Calculated properties

With rVV10, we obtain for a sheet of NbS2Br2 (space group C2/m) (1 layer) a cleavage energy of 0.29 J/m². Calculations on Mg1 Ni1 P1 (space group P6₃/mmc) with MN15-L yield a density of states within about 0.4 eV of the Fermi level of 0.468 states/eV per atom. Calculations on Li substituting for Pt (next to 10 Pt and 2 V) in VPt8 (space group I4/mmm) (1 in 24) with SevenNet-0 (machine-learned potential) yield a substitution energy of -1.24 eV. With SevenNet-0+D3(BJ) (machine-learned potential), we obtain for a neutral Pb interstitial in Ba3Ti2PbO9 (space group Amm2) (30-atom cell, from the pure elements) (remark: doubtful: the cell, or its vacuum, may be too small for this result) a defect formation energy of 7.22 eV. With GGA-PBEsol, we obtain for the (001) surface of Nb5Ru6Pd (space group Immm) (19.1 Å film) a work function of 4.65 eV. Calculations on the Cu2 Sr2 Zn1 (1 0 0) surface (space group Immm) (8.5 Å film) with HISS yield a density of states within about 0.2 eV of the Fermi level of 0.517 states/eV per atom. With LDA, we obtain for sudovikovite (platinum diselenide) a density of states within about 0.4 eV of the Fermi level of 0.272 states/eV per atom. Calculations on a neutral Ca interstitial in CaFeB (space group P4/nmm) (24-atom cell, from the pure elements) with SevenNet-0 (machine-learned potential) yield a defect formation energy of 3.57 eV. With r²SCAN+D4, we obtain for the ordered In₀.₅Al₀.₅S (1 0 0) surface (space group I4/mcm) (3.9 Å film) a computed band gap of 0.78 eV. With r²SCAN, we obtain for Pd2Pt (space group P-1) a volume of 15.0 Å³ per atom. With r²SCAN, we obtain for ordered Sc₀.₂In₀.₆Ga₀.₂N (space group R3m) a lattice constant a of 3.449 Å and a lattice constant c of 42.25 Å. With LDA, we obtain for the Fᵢ⁰ defect in Ir1 O6 Sc2 (space group P4₂/mnm) (36-atom cell) a density of states within about 0.4 eV of the Fermi level of 0.562 states/eV per atom. With HSE, we obtain for the Mo_{W} defect in Rh6 Sn1 W1 (space group P4/mmm) (1 in 4) a density of states within about 0.4 eV of the Fermi level of 0.409 states/eV per atom. Calculations on the Al5 Ru6 W1 (0 1 0) surface (space group Cmmm) (12.7 Å film) with r²SCAN yield a work function of 4.70 eV. Calculations on SrGe2 (space group R-3m) with PBEsol+D3(BJ) yield a computed band gap of 0.00 eV. With HSE, we obtain for the Al1 Ba1 Ge1 Zn2 (1 0 0) surface (space group I4mm) (8.9 Å film) a density of states within about 0.2 eV of the Fermi level of 0.409 states/eV per atom. With GGA-PBEsol, we obtain for C1 Hf3 N2 Nb1 (space group I4mm) a lowest optical phonon at the zone centre (negative if imaginary) of 132.0 cm⁻¹. Calculations on BeHg4Se5 (space group I-4) with HSE yield an energy of formation of -0.41 eV per atom. With HSE, we obtain for the Cl_{S} defect (site 1 of 3) in Ag2 Cd1 S4 Si1 (space group Pmn2₁) (1 in 16) a computed widest gap near the Fermi level of 2.014 eV and a computed gap between filled and empty levels of 0.000 eV. As measured, undoped Ag2 Cd1 S4 Si1 (Pmn21) has a band gap of 2.56 eV (powder, diffuse reflectance). With r²SCAN, we obtain for Fe substituting for Co in TiCo2P2 (space group P-3m1) (16.7% Fe) a density of states within about 0.4 eV of the Fermi level of 0.721 states/eV per atom. With r²SCAN+rVV10, we obtain for the Ge_{Al} defect in Al1 Pt1 Rh2 (space group I-4m2) (1 in 8) a substitution energy of 1.34 eV. Calculations on a (110) film of ScHfZn2 (about 9 Å thick, with Ag for the outermost Hf) with HSE yield a computed band gap of 0.00 eV. With GGA-PBEsol, we obtain for MgCd2S2Te (space group Cm) a computed band gap of 0.99 eV. Calculations on a neutral W vacancy in WN (space group Pm-3m) (48-atom cell) with r²SCAN yield a mean outward shift of the defect site's first shell of neighbours of 0.006 Å and a largest shift of a host atom of 0.083 Å. With r²SCAN, we obtain for Hg2Zn3S3Se2 (space group R3m) a computed widest gap near the Fermi level of 0.370 eV and a computed gap between filled and empty levels of 0.370 eV. With HSE, we obtain for Ga substituting for In (site 2 of 4) in In4N3P (space group P3m1) (1 in 16) a density of states within about 0.4 eV of the Fermi level of 0.063 states/eV per atom. With MS2, we obtain for the Cuᵢ⁰ defect in ordered Cs₀.₅K₀.₅MgSb (space group P4mm) (24-atom cell) a computed widest gap near the Fermi level of 0.812 eV and a computed gap between filled and empty levels of 0.000 eV. Calculations on the N4 Ti3 V2 (1 1 0) surface (space group C2/m) (11.1 Å film) with HSE12s yield a density of states within about 0.2 eV of the Fermi level of 0.199 states/eV per atom. With HSE, we obtain for the S_{Te} defect in a sheet of Se4 Te2 Zr3 (16.7% S) a computed widest gap near the Fermi level of 0.661 eV and a computed gap between filled and empty levels of 0.661 eV. With HSE, we obtain for Sn2GeTe4 (space group C2/m) an energy of formation of -0.13 eV per atom. Calculations on Ag2 S2 Sc1 Se4 Sr2 Y1 (space group C2/m) with LDA (remark: doubtful: it includes the strain energy of another functional's geometry) yield an energy of formation of -1.56 eV per atom. With HSE, we obtain for As4 V1 (space group C2/c) a density of states within about 0.4 eV of the Fermi level of 0.388 states/eV per atom.